formula & space group & system & method & result & measured \\
\hline
Sb2Te3 & - & 2D sheet, under an in-plane biaxial strain of -1% & DFT-LDA & strain-induced change in total energy 1.695 meV atom⁻¹; mean in-plane 2D stress (positive = tensile) -0.858 N/m & - \\
YCuTe2 & P3m1 & biaxially strained by -1.2% in the (10-10) plane & GGA-PBEsol & strain-induced change in total energy 2.514 meV atom⁻¹; ⟨σ_∥⟩ (tension positive) -1.211 GPa & - \\
RbKBrI & P4/mmm & biaxially strained by +3.6% in the (001) plane & r²SCAN & calculated band-gap energy 4.37 eV & - \\
NbO2 & C2/m & +2.4% biaxial strain in the (100) plane, other dimensions held & r²SCAN & mean nearest-neighbour (NN) spacing 1.953 angstrom; minimum distance from Nb to its nearest neighbors 1.780 angstrom; longest Nb bond length in the first coordination shell 2.542 angstrom & - \\
HfZrTi2Se8 & Pmm2 & - & r²SCAN & formation energy -1.29 eV per atom & - \\
Li2TaNbO6 & R-3 & - & GGA-PBE & directional harmonic mean hole mass ⟨1/m_h*⟩⁻¹ 1.832 m_0 & - \\
SmLaRh2Ni2 & Imm2 & on the lattice of SmLaRh2Pt2 & PBE+U & magnetic moment per atom 0.97 μ_B/atom & - \\
WMoS2Se2 & P-6m2 & biaxially strained by -1% in the (0001) plane & DFT-LDA & calculated band-gap energy 0.75 eV & WMoS2Se2 (alloy, P63/mmc): optical gap 1.74 eV (nanostructure, UV-Vis absorbance) \\